BN, ultrathin sheet, ε = +2.4% along the shortest lattice translation, zero transverse strain; DFT-r2SCAN; lowest Γ-point phonon frequency excluding acoustic modes (imaginary reported as negative): 831.2 cm-1
tetragonal Sr₂Co₂O₅ [P4/mmm]; DFT-PBE; electronic density of states near the Fermi level (within about 0.2 eV): 0.645 states/eV per atom; spin polarization near EF: -87.54 %; largest atomic spin magnetic moment: 2.135 μ_B; vs observed: SrCoO2.5 (Ima2): ordered moment 3.12 μB (for Co, give or take 0.13, the larger of two, on the octahedral site, at 10 K, by neutron diffraction, on a powder)
vacancy-ordered double perovskite Rb2TeCl6 [Fm-3m], -3.6% biaxial strain in the (001) plane; DFT-PBE; volume: 31.2 Å³/atom; vs observed: unstrained Rb2TeCl6 (Fm-3m): volume 29.77 Å³/atom (diffraction)
D022 VAl₃ [I4/mmm]; DFT-PBEsol; volume: 14.4 Å³/atom